When hexagonal VGe2 (P6_422, hexagonal) (in the unit cell of VSi2) is calculated with PBEsol, the calculated energy band gap is 0.00 eV.

We ran HSE06@PBE on trigonal GeSi5C6 (P31m, trigonal) and found that its calculated energy band gap is 3.28 eV.

When monoclinic GeSiN2O (Cc, monoclinic) is calculated with HSE06@PBE, the calculated energy band gap is 5.49 eV.

We ran PBE on rutile SnO2 (P42/mnm) (remark: doubtful) and found that its calculated energy band gap is 0.63 eV. As measured, it has a band gap of 3.7 eV (rutile).

When orthorhombic Ti3Mn3InSb (Amm2, orthorhombic) (under biaxial strain of +0.8% in the (001) plane) is calculated with PBEsol (remark: doubtful), the calculated energy band gap is 0.00 eV.

We ran PBEsol on monoclinic Ni4SiV3 (Pm, monoclinic) and found that its calculated energy band gap is 0.00 eV.

We ran PBE on a freestanding sheet of SnPtSe4 (isotropic in-plane strain of +2%) and found that its calculated energy band gap is 0.96 eV.

When SnPt3SSe7 (P3m1) is calculated with LDA, the calculated energy band gap is 0.00 eV.

We ran PBEsol on FePd (P63/mmc) (+1% biaxial strain in the (0001) plane) and found that its calculated energy band gap is 0.00 eV.

We ran LDA (VWN) on Ba2RuNbO6 (P4/mmm) (+3% biaxial strain in the (110) plane, other dimensions held) and found that its calculated energy band gap is 0.00 eV.

We ran HSE06 on rhombohedral perovskite LaAlO3 and found that its calculated energy band gap is 5.55 eV. Measurements on it find a band gap of 5.6 eV (perovskite).

We ran PBEsol on monoclinic Na3WN3 (Cc, monoclinic) and found that its calculated energy band gap is 1.69 eV.

We ran PBE on monoclinic NiAuIn2 (P2/m, monoclinic) (under biaxial strain of -0.75% in the (100) plane) and found that its calculated energy band gap is 0.00 eV.

When monoclinic ordered Ta0.5Nb0.5N (Cm, monoclinic) (-3% biaxial strain parallel to (010), zero out-of-plane strain) is calculated with PBEsol, the calculated energy band gap is 0.00 eV.

We ran HSE03 on a freestanding sheet of Mg2SnBr6 and found that its calculated energy band gap is 3.52 eV.

When orthorhombic Cd3Se2Te (Cmc2_1, orthorhombic) is calculated with PBEsol+D3, the calculated energy band gap is 0.21 eV.

When Ag2Ga (P-62m) (-0.5% biaxial strain in the (0001) plane) is calculated with PBEsol, the calculated energy band gap is 0.00 eV.

We ran r2SCAN+rVV10 on trigonal PtSTe (P3m1, trigonal) (in the unit cell of SnSTe) (remark: doubtful: so small a gap may close between the k-points) and found that its calculated energy band gap is 0.06 eV.

When orthorhombic LiZnF3 (Cmcm, orthorhombic) (at 4 GPa) is calculated with PBE, the calculated energy band gap is 4.51 eV.

When orthorhombic HfSi3O8 (C222, orthorhombic) is calculated with r2SCAN, the calculated energy band gap is 5.38 eV.

When monoclinic ordered PbHgSe0.5Te1.5 (Cm, monoclinic) ([010] axis strained uniaxially by +1.2%) is calculated with HSE06@PBE, the calculated energy band gap is 1.12 eV.

When 4H-SiC (under biaxial strain of -1.5% in the (0001) plane) is calculated with HSE06@PBE, the calculated energy band gap is 3.08 eV. In the lab, unstrained SiC (4H, P63mc) shows a band gap of 3.26 eV (300 K).

When beta-quartz SiO2 ([0001] axis strained uniaxially by -0.75%) is calculated with LDA, the calculated energy band gap is 5.87 eV. When unstrained SiO2 (phase not stated) is measured, the band gap is 9.0 eV (300 K).

We ran PBEsol on BaSr3Si4N8 (Cm) and found that its calculated energy band gap is 2.65 eV.

When rhombohedral ScLaO3 (R3c, rhombohedral) is calculated with HSE06, the calculated energy band gap is 5.94 eV. Measurements on ScLaO3 (Pnma) find a band gap of 6.0 eV (onset of optical conductivity).

When hexagonal CdIn2HfO6 (P-6m2, hexagonal) is calculated with HSE06, the calculated energy band gap is 0.00 eV.

When spinel MnO2 (antiferromagnetic order between adjacent (001) planes) is calculated with PBEsol, the calculated energy band gap is 0.98 eV. In the lab, MnO2 (β) shows a band gap of 0.26 eV (thermal gap from intrinsic conduction, intrinsic conductivity vs temperature).

When orthorhombic Au4CuIn2Sn (Pmm2, orthorhombic) is calculated with PBE, the calculated energy band gap is 0.00 eV.

We ran PBE on w-BAs and found that its calculated energy band gap is 1.14 eV. Measurements on BAs (cubic, F-43m) find a band gap of 1.81 eV.

We ran HSE06@PBE on Zr2N2ClBr (Pmm2) (+0.8% biaxial strain in the (001) plane) and found that its calculated energy band gap is 3.04 eV.

When orthorhombic SbNbTe4 (Cmmm, orthorhombic) is calculated with HSE06, the calculated energy band gap is 0.00 eV.

When WMo3 (Cmmm) is calculated with r2SCAN+SOC, the calculated energy band gap is 0.00 eV.